DFT results

FeSbO4 in Cm, No. 8 / PBE+U / formation energy: -1.68 eV per atom
Zr2TiGeO8 in I-42m / DFT (r2SCAN) / formation energy: -3.08 eV per atom
Sr2HfGeO6 in R-3, No. 148 / DFT (r2SCAN) / formation energy: -3.08 eV per atom
ZnPd2O4 in I41/amd / DFT (r2SCAN) / formation energy: -0.73 eV per atom
4H-ZnS in P6_3mc, No. 186 / r2SCANh / formation energy: -1.03 eV per atom; vs experimental value: ZnS (F-43m): formation enthalpy = -206 kJ/mol (298 K, thermochemical tables)
CdGa2SiN4 in I-4, No. 82 / HSEsol / formation energy: -0.59 eV per atom
Ho2SbTe in P-6m2, No. 187 / DFT (r2SCAN) / formation energy: -1.43 eV per atom
FeCoSi in P-3m1, No. 164 / r2SCAN+rVV10 / formation energy: -0.37 eV per atom
Zr5Zn3 in P63/mcm / DFT (PBE) / formation energy: -0.17 eV per atom
KLiSiF6 in Cmc2_1, No. 36 / DFT (r2SCAN) / formation energy: -3.39 eV per atom
CaVN2 in P4/nmm, No. 129 / DFT (r2SCAN) / formation energy: -1.30 eV per atom
FeTa2VO8 in P2, No. 3 / r2SCAN+U / formation energy: -2.77 eV per atom
NaScS2 in I41/amd / DFT (r2SCAN) / formation energy: -1.93 eV per atom
ordered Ba0.5Sr0.5Te2 in I422, No. 97 / r2SCAN+rVV10 / formation energy: -1.38 eV per atom
SrPbS2 in P4/mmm, No. 123 / r2SCAN+rVV10 / formation energy: -1.59 eV per atom
LiFeH2 in P4/mmm / DFT (r2SCAN) / formation energy: -0.01 eV per atom
LaAuAl3 in I4mm, No. 107 / DFT (r2SCAN) / formation energy: -0.72 eV per atom
SiF3 in C2/m, No. 12 / rev-vdW-DF2 / formation energy: -2.92 eV per atom
CsLi4Au in I4/mcm / DFT (r2SCAN) / formation energy: -0.18 eV per atom
CsSbF6 in Fm-3m, No. 225 / DFT (PBE) / formation energy: -2.56 eV per atom
GdNiSi in P-6m2 / DFT (PBE) / formation energy: -0.76 eV per atom
MnCrI5 in I-4, No. 82 / r2SCAN+U / formation energy: -0.54 eV per atom
RbAuC8 in P3m1, No. 156 / r2SCAN+rVV10 / formation energy: 0.04 eV per atom
PNH3Br3 in C2/m / r2SCAN+D4 / formation energy: -0.36 eV per atom